Computed values

r2SCAN+SOC run on ZnAg (space group Fd-3m) finished: volume = 16 Å³ per atom [expt.: ZnAg (Pm-3m): volume = 15.72 Å³/atom (diffraction)]
AM05 run on NiAu4 (space group I4/m) finished: volume = 16 Å³ per atom
r2SCAN+D3(BJ)-ATM run on Ba3Zn2P4 (space group C2/m) finished: volume = 26 Å³ per atom
r²SCAN run on Sc6Rh5Ge (space group Immm) finished: volume = 17 Å³ per atom